Calculated properties

GeSiCSn [P3m1, No. 156]
functional: PBEsol
atomic volume: 19 A^3/atom

Al2BiLaO6 [R32, No. 155], (0001) in-plane biaxial strain of -1.5%
functional: CHGNet 0.3.0+D3(BJ) (machine-learned potential)
atomic volume: 11 A^3/atom

Mo3Te [Fm-3m, No. 225]
functional: PET-OMat-S (machine-learned potential)
formation enthalpy: 0.5 eV per atom

GaMn3Li2O8 [R-3m, No. 166]
functional: r2SCAN
atomic volume: 10 A^3/atom

ordered Ba0.5Ca0.5TiO3 [Pmm2, No. 25]
functional: rigid-ion Morse (force field)
remark: doubtful
atomic volume: 12 A^3/atom

cadmium thiochromite thiospinel, (001) in-plane biaxial strain of -1%
functional: PET-OMat-S (machine-learned potential)
remark: without LO-TO splitting
highest Γ-point phonon frequency: 373 cm⁻¹
experiment: unstrained CdCr2S4 (cubic spinel, Fd-3m): highest zone-centre phonon = 396 cm⁻¹ (single crystal, Raman scattering)

AlIn2ScO6 [R3, No. 146]
functional: MACE-MPA-0 (machine-learned potential)
arithmetic mean of the Voigt and Reuss shear moduli: 80.78 GPa
E_VRH: 209.2 GPa
elastic constant C11: 307.4 GPa
elastic constant C12: 139.7 GPa
elastic constant C13: 102.9 GPa
elastic constant C33: 241.7 GPa

Pb2NbTiO6 [Pmm2]
functional: PBE
DOS near EF (about ±0.2 eV): 0.261 states/eV per atom

Co2RuV3Si3 [Imm2, No. 44], (001) in-plane biaxial strain of +2.4%
functional: LDA
DOS near EF (about ±0.2 eV): 0.567 states/eV per atom

Sn3TiSe8 [P-3m1, No. 164]
functional: PBE+D3(BJ)
formation enthalpy: -0.5 eV per atom

Al3In2Sc2N7 [R3m, No. 160], (0001) in-plane biaxial strain of +3%
functional: PBEsol
mh* (harmonic average over directions): 0.632 m_e
E_strain: 27.64 meV per atom
average in-plane stress (tensile positive): 13.74 GPa

Mg7CaSi4 [P-43m, No. 215]
functional: r2SCAN
remark: doubtful: it includes the strain energy of another functional's geometry
formation enthalpy: -0.2 eV per atom

Ag3AuI4 [P3m1], -0.5% biaxial strain in the (0001) plane
functional: PBE0@PBE
calculated Eg (direct): 2.567 eV

NbP [P63/mmc]
functional: PBEsol
formation enthalpy: -0.6 eV per atom

Sn2Ag3Cu3 [P4mm, No. 99], (001) in-plane biaxial strain of -4.5%
functional: PBE
DOS near EF (about ±0.2 eV): 0.282 states/eV per atom
average in-plane stress (tensile positive): -2.101 GPa

CdSiO3 [R-3c]
functional: PBE
remark: without LO-TO splitting
highest Γ-point phonon frequency: 771 cm⁻¹